Computed values

Calculations on HfPtSe2Te2 (space group P2/m, No. 10) (at 1 GPa) with PBE+D3(BJ) yield a N(E) within ~0.2 eV of E_F of 0.312 states/eV per atom. Calculations on Au3In2 (space group C2/m, No. 12) with r2SCAN+rVV10 yield a N(E) within ~0.2 eV of E_F of 0.306 states/eV per atom. Calculations on ZrTaSi2 (space group Pmmn) with rSCAN yield a N(E) within ~0.2 eV of E_F of 0.381 states/eV per atom. With GGA-PBEsol, we obtain for ordered GaTe0.5S0.5 (space group P4/mmm, No. 123) (at 4 GPa) a N(E) within ~0.2 eV of E_F of 0.299 states/eV per atom and a mean magnitude of the group velocity on the Fermi surface of 9.822 10⁵ m/s. Calculations on ZrRuSi (space group P-62m, No. 189) (+2.25% shear strain between [1-100] and [11-20]) with GGA-PBEsol yield a N(E) within ~0.2 eV of E_F of 0.444 states/eV per atom, a strain-induced change in total energy of 2.890 meV/atom and a shear stress component of 2.603 GPa. With GGA-PBE, we obtain for Co3Ni4Cu (space group P4mm, No. 99) (+2% uniaxial strain along [100]) a N(E) within ~0.2 eV of E_F of 1.240 states/eV per atom, a spin polarization near E_F of -72.73 %, a largest atomic spin magnetic moment of 1.739 Bohr magnetons, a strain-induced change in total energy of 3.078 meV/atom and a uniaxial tensile stress (negative in compression) of 4.417 GPa. With r²SCAN, we obtain for Pd (palladium) a N(E) within ~0.2 eV of E_F of 2.045 states/eV per atom, a mean magnitude of the group velocity on the Fermi surface of 2.923 10⁵ m/s, an isotropic shear modulus μ (Hill approximation) of 40.32 GPa, an aggregate Young's modulus Y (VRH) of 112.8 GPa, a C11 of 213.0 GPa and a C12 of 170.5 GPa. As measured, Pd (Fm-3m) has a shear modulus of 46.15 GPa (cubic, 298 K), a Young's modulus of 124 GPa (298 K), a C11 of 226.2 GPa (280 K) and a C12 of 176.1 GPa (0 K, adiabatic). With GGA-PBEsol, we obtain for a two-dimensional structure of NbSn3S8 (+1% biaxial strain in its plane) a N(E) within ~0.2 eV of E_F of 0.361 states/eV per atom. With WC, we obtain for V3InN4 (space group Pm-3m) (remark: not the ground state) a N(E) within ~0.2 eV of E_F of 0.756 states/eV per atom, a spin polarization near E_F of 60.11 % and a largest atomic spin magnetic moment of 1.040 Bohr magnetons. With r²SCAN, we obtain for CuFe (space group P-6m2) (-2% biaxial strain in the (10-10) plane) a N(E) within ~0.2 eV of E_F of 0.573 states/eV per atom, a mean magnitude of the group velocity on the Fermi surface of 4.491 10⁵ m/s, a spin polarization near E_F of -50.15 %, a largest atomic spin magnetic moment of 2.810 Bohr magnetons, a strain-induced change in total energy of 8.066 meV/atom and a half-trace of the in-plane stress tensor (compression negative) of -5.062 GPa. Experimentally, unstrained Fe0.5Cu0.5 (alloy, Fm-3m) has an ordered moment of 2.35 μB (for Fe, low-temperature saturation magnetization). Calculations on OsIrTe4 (space group P2/m, No. 10) with optB88-vdW yield a N(E) within ~0.2 eV of E_F of 0.879 states/eV per atom. Calculations on ordered Hf0.5Ti0.5MoC2 (space group C2/m, No. 12) (-2% uniaxial strain along [010]) with r2SCAN+SOC yield a N(E) within ~0.2 eV of E_F of 0.275 states/eV per atom. Calculations on MnFeCo2Ni4 (space group Pmm2, No. 25) with rSCAN yield a N(E) within ~0.2 eV of E_F of 0.658 states/eV per atom, a spin polarization near E_F of -56.13 % and a largest atomic spin magnetic moment of 3.605 Bohr magnetons. With GGA-PBEsol, we obtain for W4VN5 (space group I4/m) (on the lattice of Nb4VN5) a N(E) within ~0.2 eV of E_F of 0.580 states/eV per atom, a spin polarization near E_F of 49.39 % and a largest atomic spin magnetic moment of 1.731 Bohr magnetons. With r2SCAN+rVV10, we obtain for SnZn2SeTe2 (space group P3m1, No. 156) a N(E) within ~0.2 eV of E_F of 0.136 states/eV per atom. Calculations on CoNiCu2 (space group Imm2) with WC yield a N(E) within ~0.2 eV of E_F of 1.067 states/eV per atom, a mean magnitude of the group velocity on the Fermi surface of 2.473 10⁵ m/s, a spin polarization near E_F of -65.98 % and a largest atomic spin magnetic moment of 1.566 Bohr magnetons. With GGA-PBE, we obtain for Sn2Pb3Si3 (space group Pm) (at 1.5 GPa) a N(E) within ~0.2 eV of E_F of 0.395 states/eV per atom. With r²SCAN, we obtain for NbCo2 (space group Fd-3m, No. 227) a N(E) within ~0.2 eV of E_F of 1.442 states/eV per atom. Calculations on TiTa2W2Cr (space group C2/m, No. 12) with r2SCAN+rVV10 yield a N(E) within ~0.2 eV of E_F of 0.392 states/eV per atom. With GGA-PBE, we obtain for K2TaCl6 (potassium hexachlorotantalate(IV)) (space group Fm-3m, No. 225) (at 2 GPa) a N(E) within ~0.2 eV of E_F of 0.704 states/eV per atom. Calculations on Zr3Se (space group P6322, No. 182) with AM05 yield a N(E) within ~0.2 eV of E_F of 0.683 states/eV per atom. Calculations on FeCo2 (space group P-6m2) (+2.4% biaxial strain in the (0001) plane, other dimensions held) with GGA-PBEsol yield a N(E) within ~0.2 eV of E_F of 1.442 states/eV per atom, a spin polarization near E_F of -30.31 %, a largest atomic spin magnetic moment of 2.244 Bohr magnetons, a strain-induced change in total energy of 12.94 meV/atom and a half-trace of the in-plane stress tensor (compression negative) of 7.574 GPa. With PW91, we obtain for HfN (space group P63/mmc) a N(E) within ~0.2 eV of E_F of 0.254 states/eV per atom. Calculations on Fe3SnC (space group Pm-3m, No. 221) with optB86b-vdW (remark: doubtful) yield a N(E) within ~0.2 eV of E_F of 0.834 states/eV per atom.